## Sr2SnO4 in P4_2/ncm, tellurium substitutional on tin, sublattice concentration 1/4
SevenNet-0 (machine-learned potential) results
substitution energy: 2.6 eV

## ordered Si0.5Ge0.1Sn0.4 in I-4m2, aluminum substitutional on silicon (site 3 of 3), sublattice concentration 1/15
r²SCAN+D3(BJ)-ATM results
substitution energy: 0.2 eV

## BaCo2N2, slab cut parallel to the (101) plane, ca. 8 Å thick, in the ordered crystal's own setting, outermost Co sites occupied by Cu
BEEF-vdW results
total magnetic moment per atom: 0.1 μB/atom

## Ga2TeS, sheet
LDA results
electron affinity: 4.3 eV

## Sc3Rh in Pnma, (010) surface, 12.6 Å thick layer
r2SCAN results
electronic density of states near the Fermi level (within about 0.2 eV): 1.191 states/eV per atom

## CoCl3, atomically thin sheet
r2SCAN results
valence band maximum below the vacuum level: 7.2 eV

## C49 HfSi2 in Cmcm
TM results
electronic density of states near the Fermi level (within about 0.4 eV): 0.279 states/eV per atom

## TiBi in P4/nmm, atomically thin sheet, thickness of 2 layers
r2SCAN results
calculated VBM–CBM gap: 0.0 eV

## Sn2GeC in C2/m
LDA results
electronic density of states near the Fermi level (within about 0.4 eV): 0.133 states/eV per atom

## CaHf4S8 in R-3m, neutral Hf vacancy (site 2 of 2), 26-atom cell, from the pure elements
optB88-vdW results
remark: doubtful: it includes the strain energy of another functional's geometry
E_f: 5.6 eV

## MgZn5O6 in C2/m, (100) surface, 19.1 Å film
PBEsol results
calculated VBM–CBM gap: 1.1 eV

## CdSnO3 in Pnma
r²SCAN+D3(BJ)-ATM results
calculated VBM–CBM gap: 1.7 eV
expt.: band gap = 3.0 eV (powder)

## ScTaN2O in Ima2
LDA results
remark: doubtful: it includes the strain energy of another functional's geometry
formation energy: -2.4 eV atom⁻¹

## Sr2Ag2PBi in P3m1
PET-OMAD-S (machine-learned potential) results
formation energy: -0.6 eV atom⁻¹

## ZrTi2TaGe2 in P4mm, neutral titanium vacancy, 24-site supercell
vdW-DF-C09 results
electronic density of states near the Fermi level (within about 0.4 eV): 0.766 states/eV per atom

## ordered Sn0.2Si0.8C in P3m1, boron substitutional on silicon (site 1 of 4), sublattice concentration 1/16
PBEsol results
substitution energy: 2.4 eV